DFT results

Compound & Symmetry & Case & experiment & Functional & Remark & Theoretical smallest direct gap [eV] \\
\hline
BaSrTi2O6 & Cm & - & BaSrTi2O6 (alloy, Pm-3m): smallest direct gap = 3.96 eV (film, optical transmittance) & HSE03 & - & 3.496 \\
GeBiSbTe4 & Cm & - & GeBiSbTe4 (trigonal, R-3m): band gap = 0.2 eV & PBE0@PBE & doubtful: the step to a band edge, which was taken from another method's bands, may not hold here & 0.843 \\
GeSi3C4 & P3m1 & under biaxial strain of -0.75% in the (0001) plane & - & HSE06@PBE & - & 4.385 \\
HfSn2S5Se & - & sheet, +0.75% biaxial strain in its plane & - & PBEsol & - & 1.217 \\
Pb2ZrSnO6 & R3m & under an applied pressure of 7.5 GPa & - & HSE06@PBE & - & 4.033 \\
3C-SiC & - & uniaxial strain ε = -2.4% along [001] & unstrained SiC (3C, F-43m): smallest direct gap = 6.0 eV (298 K) & HSE06@PBE & - & 5.766 \\
Sr2AlTaO6 & P4/mmm & +2% biaxial (001) strain at constant perpendicular cell length & - & RPBE & - & 1.700 \\
Bi2Te2Se & - & atomically thin sheet & - & MS2 & - & 1.369 \\
MgZn3O4 & I-42m & - & Mg0.25Zn0.75O (alloy, wurtzite, P63mc): band gap = 3.8 eV (film, 300 K, optical absorption) & PBE+D3(BJ) & - & 1.254 \\
SiO2 & Cc & - & SiO2 (P42/mnm): optical gap = 8.75 eV (single crystal, 290 K, optical absorption threshold) & PBE & - & 5.542 \\
Pb3Ti2SnO9 & P4mm & +1.5% biaxial (001) strain at constant perpendicular cell length & - & PBE & - & 2.075 \\
MoO3 & - & atomically thin sheet & - & PBE & - & 2.778 \\